{"formula": "Ni4IrSi10", "sg": "#71", "xc": "GGA-PBEsol", "remark": "doubtful: it includes the strain energy of another functional's geometry", "formation enthalpy [eV atom⁻¹]": -0.5}
{"formula": "ordered PtSe1.5Te0.5", "sg": "#156", "case": "-0.8% biaxial strain parallel to (0001)", "xc": "rev-vdW-DF2", "average volume per atom [Å3/atom]": 22}
{"formula": "GeBiSb3Te7", "sg": "P3m1", "xc": "rev-vdW-DF2", "average volume per atom [Å3/atom]": 32}
{"formula": "MoTiN2", "sg": "#187", "case": "-1.5% biaxial strain parallel to (0001)", "xc": "r²SCAN", "unit-cell parameter a [Å]": 2.925, "cell length c [Å]": 10.51, "volumetric mass density [g/cm3]": 7.328, "average nearest-neighbour interatomic distance [Å]": 2.120, "min. Mo–1NN distance [Å]": 2.164, "maximum first-shell Mo–neighbour separation r_max [Å]": 2.190}
{"formula": "ZrVCSi", "sg": "R3m", "xc": "AM05", "magnetization M [μB/atom]": 0.1}
{"formula": "GaYN2", "sg": "#166", "xc": "WC", "reciprocal of the direction-averaged inverse hole effective mass [mₑ]": 0.677}
{"formula": "SnPb", "sg": "#166", "xc": "MACE-MPA-0 (machine-learned potential)", "formation enthalpy [eV atom⁻¹]": 0.0}
{"formula": "Hg3CdS3Se", "sg": "#38", "xc": "GGA-PBE", "compression modulus [GPa]": 49}
{"formula": "CrI2", "sg": "#4", "xc": "PBE+D3(BJ)", "remark": "doubtful: the gap is so narrow that the bands may be inverted", "reciprocal of the direction-averaged inverse hole effective mass [mₑ]": 1.940}
{"formula": "YCI", "case": "two-dimensional (2D) nanosheet, uniaxial Δa/a0 = +0.75%, with a the shortest lattice vector", "xc": "DFT-LDA", "N(E) within ~0.2 eV of EF [states/eV per atom]": 0.270}
{"formula": "TeSe3", "sg": "#123", "xc": "r²SCAN+D3(BJ)", "Fermi velocity averaged over the Fermi surface [10⁵ m/s]": 12.84}
{"formula": "ordered Ga1.5Al0.5O3", "sg": "#8", "case": "biaxially strained by +3% in the (001) plane, cell otherwise fixed", "xc": "GGA-PBEsol", "average nearest-neighbour interatomic distance [Å]": 1.885, "min. O–1NN distance [Å]": 1.854, "maximum first-shell O–neighbour separation r_max [Å]": 2.121}
{"formula": "ordered TiS1.5Se0.5", "sg": "#156", "case": "lattice parameters set to Sn2S3Se values", "xc": "rev-vdW-DF2", "remark": "doubtful: the gap is so narrow that the bands may be crossed or inverted", "computed minimum vertical band gap [eV]": 0.118}
{"formula": "Zr3N4", "sg": "#220", "xc": "SevenNet-l3i5 (machine-learned potential)", "formation enthalpy [eV atom⁻¹]": -1.3}
{"formula": "MgCuNaTe2", "sg": "#115", "xc": "SCAN", "reciprocal of the direction-averaged inverse hole effective mass [mₑ]": 0.439}
{"formula": "SnTi2O6", "sg": "#5", "case": "+2% biaxial strain parallel to (001)", "xc": "r²SCAN", "remark": "doubtful", "reciprocal of the direction-averaged inverse hole effective mass [mₑ]": 4.539}
{"formula": "InGaPAs", "sg": "R3m", "case": "+1.2% biaxial strain in the (0001) plane", "xc": "DFT-LDA", "minimum optical phonon frequency ω_min at the Γ point (imaginary modes negative) [cm-1]": 54.58}
{"formula": "InAlAsSb", "sg": "Pmm2", "case": "-3% biaxial strain in the (100) plane", "xc": "GGA-PBE", "elastic strain energy [meV per atom]": 17.81, "average in-plane stress (σxx + σyy)/2 (tensile > 0) [GPa]": -3.124}
{"formula": "ordered In0.25Ga0.75As", "sg": "#115", "case": "lattice parameters set to InGa3P4 values", "xc": "GGA-PBEsol", "remark": "doubtful", "mean clamped-ion dielectric constant": 13.13, "long-wavelength refractive index n∞ averaged over polarisation directions": 3.624}
{"formula": "anatase TiO2", "sg": "#141", "case": "+3% biaxial strain parallel to (100)", "xc": "Buckingham (force field)", "elastic strain energy [meV per atom]": 22.38, "average in-plane stress (σxx + σyy)/2 (tensile > 0) [GPa]": 9.753}
{"formula": "ordered Mg0.5Hg0.5S", "sg": "#160", "case": "-2.4% axial strain in the [11-20] direction", "xc": "HSE06@PBE", "computed band gap [eV]": 1.7}
{"formula": "NiMnCl4", "case": "two-dimensional (2D) nanosheet, lattice parameters set to CdNiCl4 values", "xc": "GGA-PBE", "largest atomic spin magnetic moment [μ_B]": 4.805}
{"formula": "In2O3", "sg": "#164", "xc": "GW (G₀W₀@PBE)", "computed band gap [eV]": 1.4, "experimental value": "In2O3 (cubic, Ia-3): band gap 2.8 eV"}
{"formula": "HgPbSSe", "sg": "#160", "xc": "WC", "reciprocal of the direction-averaged inverse hole effective mass [mₑ]": 0.534}
{"formula": "CdCuO2", "sg": "#156", "xc": "MACE-MPA-0 (machine-learned potential)", "average volume per atom [Å3/atom]": 14}
{"formula": "NiCo2FeB4", "sg": "#6", "case": "+2% biaxial strain parallel to (010)", "xc": "MS2", "N(E) within ~0.2 eV of EF [states/eV per atom]": 0.287}
{"formula": "TiZrBa2O6", "sg": "#225", "case": "+1% axial strain in the [001] direction", "xc": "optB88-vdW", "computed band gap [eV]": 2.3, "experimental value": "unstrained TiZrBa2O6 (alloy, Pm-3m): band gap 3.3 eV (diffuse reflectance)"}
{"formula": "lithium niobate-type TiMgO3", "xc": "MACE-MPA-0 (machine-learned potential)", "elastic tensor component C44 [GPa]": 63.32, "VRH Poisson's ratio": 0.290, "isotropic aggregate VP [km/s]": 8.245, "transverse elastic wave velocity in the polycrystal [km/s]": 4.483, "θD from the mean sound velocity [K]": 677.9, "experimental value": "TiMgO3 (R-3): Debye temperature 687 K (from elastic constants, from the density and sound velocities measured by Liebermann); TiMgO3 (ilmenite structure, R-3): longitudinal speed of sound 8.38 km/s (polycrystal), transverse speed of sound 4.49 km/s (polycrystal)"}
{"formula": "MgSb2O6", "sg": "#65", "xc": "MACE-MPA-0 (machine-learned potential)", "compression modulus [GPa]": 148}
{"formula": "C40 CrSi2", "xc": "GGA-PBE", "elastic tensor component C33 [GPa]": 410.6, "elastic tensor component C44 [GPa]": 152.1, "VRH Poisson's ratio": 0.184, "isotropic aggregate VP [km/s]": 8.970, "transverse elastic wave velocity in the polycrystal [km/s]": 5.580, "θD from the mean sound velocity [K]": 802.5, "experimental value": "C33 385.2 GPa (single crystal), C44 149.1 GPa (single crystal), Poisson's ratio 0.18, Debye temperature 793 K (single crystal, from elastic constants, from the single-crystal elastic constants of Nakamura)"}
{"formula": "NaH", "sg": "#225", "case": "+2% biaxial strain parallel to (001)", "xc": "HSE", "computed band gap [eV]": 4.7}
{"formula": "ordered Mg0.5Zn0.5O", "sg": "#156", "case": "+2% biaxial strain parallel to (0001)", "xc": "PBE0@PBE", "computed band gap [eV]": 4.2, "experimental value": "Mg0.5Zn0.5O (alloy): band gap 4.5 eV (film, metastable solid solution)"}